Simulation summary

formula & space group & method & average volume per atom [A^3/atom] & experimental value \\
\hline
TiAgCuFr$_2$Se$_4$ & C222, No. 21 & PET-MAD-S 1.6+D3(BJ) (machine-learned potential) & 30 & - \\
Al$_3$Co & P4/mmm, No. 123 & hybrid DFT (HSE06) & 14 & - \\
CsScS2O8 & P-3m1 & DFT-LDA & 16 & - \\
TlNa$_3$I$_4$ & Cmmm, No. 65 & PET-MAD-S 1.6+D3(BJ) (machine-learned potential) & 35 & - \\
MgCdSSe & P3m1, No. 156 & DFT (r2SCAN) & 26 & - \\
RuMn$_4$Ta & F$\bar{4}$3m, No. 216 & HISS & 12 & - \\
ZnO & R3m & hybrid DFT (HSE06) & 12 & ZnO (P63mc): volume = 11.90 Å³/atom (298 K, diffraction) \\
TaTi$_5$ & P$\bar{1}$, No. 2 & SevenNet-l3i5 (machine-learned potential) & 17 & - \\
CuMgKSe$_2$ & P2/c, No. 13 & DFT (PBEsol) & 26 & - \\
InAu$_3$ & Pm$\bar{3}$m, No. 221 & SevenNet-0 (machine-learned potential) & 19 & InAu3 (Pmmn): volume = 17.98 Å³/atom (diffraction) \\
AlClBrI & P2$_1$/m, No. 11 & r2SCAN+D3(BJ) & 36 & - \\
Cr$_7$Ge & Pm$\bar{3}$, No. 200 & BEEF-vdW & 12 & - \\